We ran DFT-PBEsol on In2O3 (space group P6_3/mmc) (at 2 GPa) (remark: without LO-TO splitting) and found that its highest Γ-point phonon frequency is 611 1/cm. When In2O3 (Ia-3) is measured, the highest zone-centre phonon is 636 cm⁻¹ (at 10 K, by Raman spectroscopy, on a single crystal).

When MgIr2In (space group Fm-3m) is calculated with PET-OMAD-S (machine-learned potential), the formation energy is -0.2 eV per atom.

We ran PET-OMat-S (machine-learned potential) on Si (space group C2/m) and found that its mean atomic volume is 21 Å³/atom. In experiments on Si (Fd-3m), the volume is 20.02 Å³/atom (298 K, diffraction).

When Au4SnSiS6 (space group Cm) is calculated with HISS (remark: doubtful: it relaxed to a cell whose proportions differ from the given one's by over 8%), the effective mass of electrons is 0.88 mₑ.

When Be4ZrTi (space group Immm) (-1% biaxial strain in the (001) plane) is calculated with DFT-PBEsol, the near-Fermi-level density of states (DOS, window half-width ≈ 0.2 eV) is 0.529 states/eV per atom, the energy relative to the unstrained structure is 2.156 meV per atom and the mean biaxial stress (tension positive) is -2.962 GPa.

We ran DFT-PBEsol on Sr3SeTe2 (space group P-3m1) (remark: without LO-TO splitting) and found that its highest Γ-point phonon frequency is 165 1/cm.

We ran DFT (r2SCAN) on Li3SO4F (space group P-43m) and found that its mean atomic volume is 10 Å³/atom.

When TiNb2Cr (space group P4/mmm) (on the lattice of TiV2Cr) is calculated with DFT-PBEsol (remark: without LO-TO splitting), the highest Γ-point phonon frequency is 338 1/cm.